Computed values

- Pb2SSe [P4/mmm]: LDA atomic volume 26 A^3/atom
- Cu2O [Pn-3m]: PBE+U atomic volume 14 A^3/atom [observed: volume = 12.96 Å³/atom (diffraction)]
- CsMgF3 [Pm-3m]: PBEsol atomic volume 15 A^3/atom
- CsK3 [Fm-3m]: r²SCAN atomic volume 86 A^3/atom
- In2Au2CuAg3 [Pmm2, no. 25]: PET-OMat-S (machine-learned potential) atomic volume 19 A^3/atom
- Zn2Li2CaBa [Amm2, no. 38]: PBE atomic volume 25 A^3/atom
- TaK3O8 [I-42m, no. 121]: PBEsol atomic volume 15 A^3/atom
- NbTa2AsC2 [Pm, no. 6]: WC atomic volume 14 A^3/atom